Calculated properties

compound & symmetry & case & method & remark & result & observed \\
\hline
yttrium scandate (YScO$_3$) & #10 & (001) in-plane biaxial strain of -0.5% & PET-OMAD-S+D3(BJ) (machine-learned potential) & - & energy relative to the unstrained cell 0.264 meV/atom; mean in-plane stress, positive in tension -0.721 GPa & - \\
NbTiMoN$_3$ & #38 & (001) in-plane biaxial strain of -0.8% & PET-OMat-S (machine-learned potential) & - & volume 10.2 Å³ per atom & - \\
Pb3HfNb2O9 & Cmmm & +1% biaxial strain in the (100) plane & PET-MAD-S 1.6 (machine-learned potential) & - & volume 13.7 Å³ per atom & - \\
bütschliite K$_2$CaC$_2$O$_6$ & - & +4.5% uniaxial deformation along [1$\bar{1}$00] & DFT-PBEsol & - & lowest optical phonon at the zone centre (negative if imaginary) 43.42 cm⁻¹; mean electronic relative permittivity 2.602; long-wavelength refractive index (mean over directions) 1.613 & unstrained K2CaC2O6 (R-3m): refractive index = 1.605 (at 589 nm, in the basal plane) \\
AlB$_5$N$_4$P$_2$ & #38 & at 4.5 GPa & PBE+D3 & - & calculated band gap 0.59 eV & - \\
Ge$_4$Te$_3$Se & - & freestanding sheet & DFT-PBE & - & electron affinity 3.41 eV & - \\
SnGeSe$_2$ & - & freestanding sheet, uniaxial strain of +2% parallel to the shortest primitive vector, no Poisson relaxation & MACE-MPA-0 (machine-learned potential) & - & energy relative to the unstrained cell 2.177 meV/atom; uniaxial stress, positive in tension 0.755 N/m & - \\
AlB$_4$N$_3$As$_2$ & #8 & at 3 GPa & r2SCAN+D3(BJ) & - & lattice constant a 7.951 Å; lattice constant b 6.501 Å; lattice constant c 5.000 Å; density 3.542 g/cm³; mean distance to the nearest neighbour 1.583 Å; shortest distance from B to its first shell of neighbours 1.410 Å & - \\
Au2PbPAs & Amm2 & - & SevenNet-0 (machine-learned potential) & - & lowest optical phonon at the zone centre (negative if imaginary) -39.50 cm⁻¹ & - \\
In$_3$Al$_3$PAs$_5$ & #8 & -4.5% uniaxial deformation along [001] & DFT-PBEsol & - & longest distance from In to its first shell of neighbours 2.629 Å; mean transverse strain 1.213 % & - \\
YSc2N3 & Immm & - & DFT-PBE & - & energy of formation -1.80 eV per atom & - \\
cubic strontium titanate & - & (001) in-plane biaxial strain of -0.75% & DFT-PBEsol & without LO-TO splitting & top optical phonon 552 cm⁻¹ & unstrained SrTiO3 (cubic perovskite, Pm-3m): highest zone-centre phonon = 546.1 cm⁻¹ (single crystal, 300 K, FTIR reflectivity) \\
CdZnS$_2$ & #115 & - & DFT-PBE & - & energy relative to the R3m structure -14.50 meV/atom & - \\
ZrTiTa$_2$Si$_2$ & #38 & at 12 GPa & DFT-PBEsol & - & density of states within about 0.2 eV of the Fermi level 0.798 states/eV per atom & - \\
Mn$_2$OSe & #166 & - & DFT (r2SCAN) & - & density of states within about 0.2 eV of the Fermi level 0.445 states/eV per atom; mean Fermi velocity 3.793 10⁵ m/s; spin polarisation near the Fermi level -0.51 %; largest spin moment on one atom 4.295 μB & - \\
Nb2Si2CGe3 & Amm2 & - & DFT-PBE & - & energy of formation 0.49 eV per atom & - \\
Fe$_6$CoNi & #123 & - & EAM (force field) & without LO-TO splitting & top optical phonon 315 cm⁻¹ & - \\
LuNi$_4$Sn & #216 & (001) in-plane biaxial strain of +0.5% & MACE-MPA-0 (machine-learned potential) & - & energy relative to the unstrained cell 0.262 meV/atom; mean in-plane stress, positive in tension 0.589 GPa & - \\
In$_3$GaS$_4$ & #121 & - & PET-OMat-S (machine-learned potential) & - & volume 25.3 Å³ per atom & - \\
Mg$_3$ZnSn$_2$O$_8$ & #166 & - & DFT-PBEsol & doubtful & hole mass (harmonic mean over directions) 1.868 m_e & - \\
K$_3$Cu$_3$As$_2$ & #166 & (0001) in-plane biaxial strain of -3% & DFT-PBE & - & mean electron mass 0.33 electron masses & - \\
CoAg2Cu & R3m & -3% uniaxial strain along [0001] & DFT (LDA) & - & net moment 0.37 μB per atom & - \\
VFe$_2$Co & #123 & +0.75% uniaxial deformation along [100] & DFT-PBEsol & doubtful & density of states within about 0.2 eV of the Fermi level 1.013 states/eV per atom; mean Fermi velocity 2.180 10⁵ m/s; spin polarisation near the Fermi level -63.79 %; largest spin moment on one atom 1.800 μB; energy relative to the unstrained cell 0.390 meV/atom; uniaxial stress, positive in tension 1.228 GPa & - \\
Pt$_4$SiGe$_3$ & #6 & - & DFT-PBE & - & volume 16.6 Å³ per atom & - \\
L10 AuCu & - & - & MS2 & - & density of states within about 0.2 eV of the Fermi level 0.295 states/eV per atom & - \\
Fe$_2$Co$_3$PtNi$_6$ & #6 & +2% biaxial (010) strain at constant perpendicular cell length & DFT-PBEsol & - & mean distance to the nearest neighbour 2.487 Å; shortest distance from Co to its first shell of neighbours 2.476 Å; longest distance from Co to its first shell of neighbours 2.674 Å & - \\
La$_2$PbHfO$_6$ & #148 & - & r2SCAN+rVV10 & - & mean electron mass 1.49 electron masses & - \\
GeSnHf$_2$O$_6$ & #123 & at 2 GPa & DFT (LDA) & - & volume 13.2 Å³ per atom & - \\
Ge$_2$Bi$_3$SbTe$_8$ & - & freestanding sheet, under an in-plane biaxial strain of -3% & HSE06@PBE & - & calculated smallest direct gap 1.246 eV & - \\
SiGe & #187 & (10$\bar{1}$0) in-plane biaxial strain of -1.5% & Tersoff (force field) & without LO-TO splitting & top optical phonon 522 cm⁻¹ & Si0.5Ge0.5 (diamond-type random alloy, Fd-3m): highest zone-centre phonon = 490 cm⁻¹ (film, 300 K, Raman scattering) \\
BaPbZrNbO$_6$ & #216 & - & DFT-PBEsol & - & volume 13.8 Å³ per atom & - \\
TaNbO4 & Pmmm & - & DFT (r2SCAN) & - & lattice constant a 2.883 Å; lattice constant b 7.003 Å; lattice constant c 7.005 Å; density 7.933 g/cm³; mean distance to the nearest neighbour 2.006 Å; shortest distance from Ta to its first shell of neighbours 1.978 Å & - \\